Calculated properties

Calculations on orthorhombic CrWB8 [No. 31] (superlattice period 2 + 2) with PBEsol yield a computed VBM–CBM gap of 0.0 eV.

Calculations on monoclinic ordered Hg0.5Cd0.5S [No. 8] with B3LYP yield a computed VBM–CBM gap of 1.4 eV.

With HSE06, we obtain for CoNiGa2 [P4/mmm] (1 + 1 superlattice) a computed VBM–CBM gap of 0.0 eV.

Calculations on Mo2SiGe3 [Amm2] with LDA yield a computed VBM–CBM gap of 0.0 eV.

With PBEsol, we obtain for TaSbRh6 [P4/mmm] (1 + 1 superlattice) a computed VBM–CBM gap of 0.0 eV.

With HSE12s, we obtain for tetragonal Ni2Al [No. 140] a computed VBM–CBM gap of 0.0 eV.

Calculations on orthorhombic FeRuN4 [No. 18] (superlattice period 2 + 2) with HSE06 yield a computed VBM–CBM gap of 0.0 eV.

With HSE06+D3(BJ), we obtain for monoclinic USb2O6 [No. 12] a computed VBM–CBM gap of 2.7 eV.

Calculations on monoclinic Ba2ZrPbO6 [No. 12] with TASK yield a computed VBM–CBM gap of 3.2 eV.

When Ca3Si0.5Ge0.5O (alloy, Pnma) is measured, the band gap is 0.84 eV (diffuse reflectance). With HSE06, we obtain for tetragonal ordered Ca3Si0.5Ge0.5O [No. 123] (superlattice period 1 + 1) a computed VBM–CBM gap of 0.5 eV.

Calculations on orthorhombic ZrPtSi2 [No. 63] with HSE06 yield a computed VBM–CBM gap of 0.0 eV.

With r²SCAN+SOC, we obtain for monoclinic TaAsP [No. 8] a computed VBM–CBM gap of 0.0 eV.

Calculations on tetragonal BaLi2O2 [No. 141] with Hartree-Fock yield a computed VBM–CBM gap of 11.7 eV.

With HSE06, we obtain for rutile tungsten dioxide [No. 136] a computed VBM–CBM gap of 0.0 eV.

With SCAN, we obtain for rhombohedral Zr4CuZnGa2 [No. 166] a computed VBM–CBM gap of 0.0 eV.

Calculations on Sc2AsBi [R-3m] with r²SCAN+rVV10 yield a computed VBM–CBM gap of 0.0 eV.